DFT results

Al6P5As in C222, #21 was studied in WC, where its formation energy equals -0.6 eV/atom.
Within PBEsol, NiCoMnGe in F-43m, #216 is found to have a formation energy of -0.2 eV/atom.
Within rev-vdW-DF2, ZrI4 in P2/c is found to have a formation energy of -1.3 eV/atom. In experiments on ZrI4 (phase not stated), the formation enthalpy is -115.1 kcal/mol (single crystal, 298.15 K).
Within PBE, AlMnGd2O6 in R-3, #148 is found to have a formation energy of -2.9 eV/atom.
Within PET-OMat-S (machine-learned potential), In5NP3As in Imm2, #44 is found to have a formation energy of -0.1 eV/atom.
TiLuSO6 in P312, #149 was studied in PBEsol (remark: doubtful: it includes the strain energy of another functional's geometry), where its formation energy equals -2.2 eV/atom.
Zr2AlKO6 in Fm-3m, #225 was studied in r²SCAN, where its formation energy equals -2.4 eV/atom.
Within SCAN, ordered Al0.5Ga0.5As in Cm, #8 (Cm-ordered, unlike-pair fraction 44%) (remark: doubtful: it includes the strain energy of another functional's geometry) is found to have a formation energy of -0.5 eV/atom.
Within PET-OMat-S (machine-learned potential), VTa5C3N3 in Imm2, #44 is found to have a formation energy of -0.7 eV/atom.
NiLa2SiO6 in P4/mmm, #123 was studied in PBEsol (remark: not the ground state), where its formation energy equals -2.7 eV/atom.
Within PBEsol, PtAs2 in C2/c, #15 (remark: doubtful: it includes the strain energy of another functional's geometry) is found to have a formation energy of -0.3 eV/atom. In experiments on PtAs2 (Pa-3), the formation enthalpy is -176 kJ/mol (give or take 0.051, at 298 K, from decomposition pressures by torsion effusion).
Hf2TiSiO8 in Cmm2 was studied in PBE, where its formation energy equals -3.1 eV/atom.